compound & symmetry & case & method & V/N [A^3/atom] & experiment \\
\hline
cubic CaAg$_{2}$In & Fm$\bar{3}$m, cubic & at 4.5 GPa & PET-MAD-S 1.6 (machine-learned potential) & 20 & - \\
xenotime-type LuPO$_{4}$ & - & at 4 GPa & PET-MAD-S 1.6+D3(BJ) (machine-learned potential) & 11 & LuPO4 (I41/amd) at ambient pressure: volume 11.40 Å³/atom (diffraction) \\
rhombohedral Al$_{5}$PAs$_{3}$Sb & R3m, rhombohedral & - & PET-OMat-S+D3(BJ) (machine-learned potential) & 23 & - \\
CaMgO2 & P4/nmm & - & SevenNet-l3i5 (machine-learned potential) & 13 & - \\